DFT results

C1 Si1 (space group #65), external pressure of 6 GPa | BEEF-vdW | average volume per atom: 14 Å³ per atom [measured: C1 Si1 (R3m) at ambient pressure: volume 10.35 Å³/atom (diffraction)]